Task: estimate the PBEsol result for the point defect S_N (next to 3 Sn) in Sn₃Ge₃N₈ (P6̄) (1 in 16).
Answer: ΔE_sub 0.9 eV

Q: What does PBE give for the neutral point defect Mg_Li in lithium magnesium vanadium oxide (LiMgVO₄) (Cmcm) (28-atom cell, from the pure elements)?
A: The formation energy is 0.5 eV.

Q: What does PBEsol give for a (100) slab of gallium aluminum arsenide (Ga₄AlAs₅) (I4̄) (13.5 Å film)?
A: The computed minimum direct band gap is 0.890 eV.
When Al0.2Ga0.8As (alloy, F-43m) is measured, the band gap is 1.76 eV (film, low temperature, -400 mV bias, photocurrent onset).

Q: What does LDA give for 3C-silicon carbide (F4̄3m)?
A: The mean atomic volume is 10 Å3/atom.
Measurements on it find a volume of 10.35 Å³/atom (diffraction).

Q: What does HSEsol give for a neutral Te vacancy (site 1 of 3) in Bi4Se3Te3 (Cm) (30-atom cell)?
A: The computed largest eigenvalue gap in the neighborhood of the Fermi level is 0.418 eV and the computed gap between the highest occupied and lowest unoccupied levels is 0.418 eV.

Q: What does PBE give for the neutral point defect V_Zn (next to 2 S and 2 Te) in Cd₂ZnSeSTe (Pmm2) (24-atom cell)?
A: The average nearest-neighbor outward relaxation at the defect site is -0.081 Å and the maximum atomic displacement in the host lattice is 0.203 Å.

Q: What does TPSS give for the point defect S_Sb in potassium cadmium antimonide (KCdSb) (P4/nmm) (1 in 8) (remark: doubtful: it includes the strain energy of another functional's geometry)?
A: The ΔE_sub is -0.4 eV.

Q: What does LAK give for Pt₃Pd₂ intermetallic (C2/m) (remark: doubtful)?
A: The DOS within ~0.4 eV of EF is 1.434 states/eV per atom.

Q: What does PBEsol give for Pd3PtS4 (Fmmm)?
A: The polycrystalline transverse sound velocity is 1.790 km/s and the Debye temperature derived from elastic moduli is 229.0 K.

Task: estimate the PBE result for the neutral point defect Se_Te in a sheet of Ga₂TeSe (36-atom cell) (remark: doubtful).
Answer: ionization potential (IP) 5.7 eV

Task: estimate the WC result for a (101̄0) slab of tantalum molybdenum nitride (TaMo₃N₄) (P3̄m1) (4.9 Å film) (remark: doubtful: it includes the strain energy of another functional's geometry).
Answer: surface energy per unit area 1.7 J/m^2

Q: What does PBE give for Zr₃VC₂N₂ (C2/m)?
A: The DOS within ~0.4 eV of EF is 0.362 states/eV per atom.

Task: estimate the LAK result for hafnium titanium vanadium hydride (HfTiV₄H₈) (I4̄) (remark: doubtful: it includes the strain energy of another functional's geometry).
Answer: ΔEf -0.3 eV atom⁻¹

Q: What does PBEsol give for Zr substituting for Ti (site 1 of 2) in Ti2Ni2AlSb (R3m) (1 in 8)?
A: The ΔE_sub is -0.2 eV.

Task: estimate the r2SCAN result for a (100) slab of Ru₄Cu₃Al₃ intermetallic (C2/m) (21.8 Å film).
Answer: DOS within ~0.2 eV of EF 0.704 states/eV per atom

Q: What does PET-OMat-S (machine-learned potential) give for the neutral point defect V_Si (site 5 of 7) in SnSi₇Ge₈ (P1) (32-atom cell, from the pure elements)?
A: The formation energy is 2.6 eV.

Q: What does PBE+D3(BJ) give for a nanosheet of SbVC₂ (R3m) (1 layer)?
A: The ΔEf is 0.8 eV atom⁻¹.

Q: What does LDA give for a nanosheet of ScSbSe₂Te (R3m) (2 layers) (remark: doubtful)?
A: The WF is 5.8 eV.

Q: What does PBE give for Si₅Ge₂C (P4̄2m) (remark: doubtful: it includes the strain energy of another functional's geometry)?
A: The enthalpy of mixing ΔH_mix from the P4̄3m end members Si₅Ge₃ and Si₅C₃ is 138.6 meV atom⁻¹.

Q: What does optB88-vdW give for the point defect S_Br in a sheet of Ca₂CuO₂Br₂ (1 in 8) (remark: doubtful)?
A: The WF is 5.8 eV.

Q: What does PBE give for titanium orthosilicate (TiSiO₄) (P321)?
A: The mean atomic volume is 19 Å3/atom.

Task: estimate the PET-OMat-S (machine-learned potential) result for a (110) slab of titanium tin antimonide (Ti₃Sn₂Sb₂) (C2/m) (8.0 Å film).
Answer: surface energy per unit area 0.8 J/m^2

Q: What does PBE give for a (111) slab of α-AuTi₃ (7.0 Å film)?
A: The WF is 4.2 eV.

Q: What does r2SCAN give for Sc₃B₅As₇P (Pm)?
A: The DOS within ~0.4 eV of EF is 0.248 states/eV per atom.

Task: estimate the PBEsol result for a neutral Li interstitial in AgAlTe2 (R-3m) (28-atom cell, from the pure elements).
Answer: formation energy -0.9 eV

Q: What does WC give for a nanosheet of magnesium titanate (MgTiO₃)?
A: The ionization potential (IP) is 5.1 eV.

Q: What does PBE give for a (001) film of Rh (about 12 Å thick, with Pt for the outermost Rh)?
A: The WF is 5.6 eV.

Task: estimate the LDA result for a (110) slab of nickel (Ni) (14.7 Å film).
Answer: DOS within ~0.2 eV of EF 1.829 states/eV per atom, electron spin polarization in an energy window around EF -80.41 % and highest spin moment of any atom 0.735 Bohr magnetons

Task: estimate the MACE-MPA-0 (machine-learned potential) result for PtNiGeSi (Pmc21).
Answer: bulk modulus B0 151 GPa

Task: estimate the HSE06@PBE result for a neutral Te vacancy in WSeTe (P-6m2) (24-atom cell).
Answer: computed largest eigenvalue gap in the neighborhood of the Fermi level 0.708 eV and computed gap between the highest occupied and lowest unoccupied levels 0.708 eV

Q: What does PBEsol give for a (100) slab of ruthenium nickel silicide (RuNiSi₂) (P2₁) (9.1 Å film)?
A: The WF is 4.5 eV.

Q: What does PBEsol give for the point defect Pt_Co in Hf₂CoAuSn₂ intermetallic (R3m) (1 in 4) (remark: doubtful: the cells may be in different spin or electronic states, so their differences needn't come from the stated change)?
A: The total spin magnetic moment of the cell is 0.228 Bohr magnetons and the highest spin moment of any atom is 0.047 Bohr magnetons.